DFT results

FeSi (space group P6/mmm) was studied in DFT (PBE), where its mass per unit volume equals 5.356 g/cm3, its ⟨d_NN⟩ equals 2.387 angstrom, its cell parameter a equals 4.834 angstrom, its unit cell dimension c equals 3.857 angstrom and its mean bond length between the Si site and its 6 nearest neighbours equals 2.393 angstrom. As measured, FeSi (cubic, P213) has a density of 6.1 g/cm³ (298 K).

silver chromium disulfide (space group R3m) (-1% (0001) biaxial strain) was studied in PET-OMat-S (machine-learned potential), where its strain-induced change in total energy equals 1.280 meV per atom and its average of the two in-plane principal stresses (tension taken as positive) equals -1.125 GPa.

Within optB86b-vdW, HfSi2CGe2 (space group Imm2) (remark: doubtful: it includes the strain energy of another functional's geometry) is found to have a formation energy of 0.13 eV atom⁻¹.

zinc-blende copper(I) chloride (initially R3m) was studied in DFT-LDA (remark: doubtful: it includes the strain energy of another functional's geometry), where its total energy per atom referenced to the wurtzite (B4) structure equals -0.88 meV per atom.

Ba2ZrRuO6 (space group P4/mmm) was studied in DFT (PBEsol), where its N(E) within ~0.2 eV of E_F equals 0.355 states/eV per atom, its spin polarization around the Fermi energy equals -0.66 % and its largest single-site spin moment (m_max) equals 1.211 μB.

Within rev-vdW-DF2, GeSc2Te4 (space group R3m) is found to have a N(E) within ~0.2 eV of E_F of 0.228 states/eV per atom.

Within DFT (PBE), ZnV2O4 (space group I41/amd) (+2.4% axial strain in the [110] direction) is found to have an average lateral strain of -0.896 %.

B2PSb (space group P3m1) was studied in PBE+D3(BJ), where its volume per atom equals 14.5 Å³ per atom.

CaGaSnH (space group P3m1) was studied in DFT (PBE), where its mass per unit volume equals 4.591 g/cm3, its cell parameter a equals 4.390 angstrom, its unit cell dimension c equals 4.974 angstrom and its mean bond length between the Sn site and its 3 nearest neighbours equals 2.665 angstrom. When it is measured, a = 4.385, c = 4.968 Å (diffraction).

Within rSCAN, Cd3ZnPbSeTe4 (space group C222) (remark: doubtful: it includes the strain energy of another functional's geometry) is found to have a formation energy of -0.49 eV atom⁻¹.

Sn4C3Ge (space group P3m1) ((11-20) in-plane biaxial strain of -3.6%, no out-of-plane cell relaxation) was studied in rev-vdW-DF2, where its N(E) within ~0.2 eV of E_F equals 0.175 states/eV per atom, its strain-induced change in total energy equals 36.37 meV per atom and its average of the two in-plane principal stresses (tension taken as positive) equals -8.662 GPa.

ordered Ga0.5Al0.5As0.5Sb0.5 (space group Pmm2) was studied in HSE06@PBE, where its calculated bandgap energy equals 0.75 eV.

Within SevenNet-l3i5 (machine-learned potential), 2D layered cesium antimony iodide (+2.4% (0001) biaxial strain) is found to have a strain-induced change in total energy of 1.584 meV per atom and an average of the two in-plane principal stresses (tension taken as positive) of 0.196 GPa.

Pb2BiTaO6 (space group Pmna) was studied in MACE-MPA-0 (machine-learned potential) (remark: without LO-TO splitting), where its highest optical phonon frequency at Γ equals 689 cm-1.

Pb6SnSe7 (space group I4/mmm) was studied in DFT (PBE), where its lowest zone-center optical phonon frequency (negative if imaginary) equals -51.00 cm-1.

Within PET-MAD-S 1.6 (machine-learned potential), Ta3VSe10 (space group Amm2) is found to have a volume per atom of 31.8 Å³ per atom.